Computed values

* CaBeAs₂ (P2₁/m, #11): DFT-r2SCAN volume 19 A^3/atom
* AgHfF₅ (I-4, #82): DFT-PBEsol volume 19 A^3/atom
* ordered Zr₀.₅Ti₀.₅B (Amm2, #38): DFT-r2SCAN volume 12 A^3/atom
* YH₃ (yttrium trihydride) (I4/mmm, #139): DFT-r2SCAN volume 9 A^3/atom [lab value: YH3 (P-3c1): volume = 9.57 Å³/atom (diffraction)]
* CsCu₂S₂ (I4/mmm, #139): DFT-r2SCAN volume 22 A^3/atom
* CaLaGaO₄ (Cmc2₁, #36): DFT-r2SCAN volume 13 A^3/atom [lab value: CaLaGaO4 (Pna21): volume = 15.49 Å³/atom (diffraction)]
* HfTaB₄ (P6/mmm, #191): r2SCAN+rVV10 volume 9 A^3/atom
* Sc₂AlB₆ (P6/mmm, #191): DFT-r2SCAN volume 9 A^3/atom